Zr2RuZn [P4/mmm] / PET-MAD-S 1.6 (machine-learned potential) (remark: without LO-TO splitting) / maximum zone-center phonon frequency (no LO-TO splitting) 203 cm^-1
BAl3N2As2 [Cm] / r2SCAN / ΔHf -0.65 eV atom⁻¹
2H-carborundum, uniaxial [1-100] strain of -1.6% / SCAN / cell volume per atom 10.2 Å^3/atom; vs lab value: unstrained SiC (P63mc): volume = 10.34 Å³/atom (diffraction)
BeSe2 [Pa-3] / PBEsol (remark: doubtful) / average electronic part of the relative permittivity 14.14 / directionally averaged long-wavelength refractive index 3.760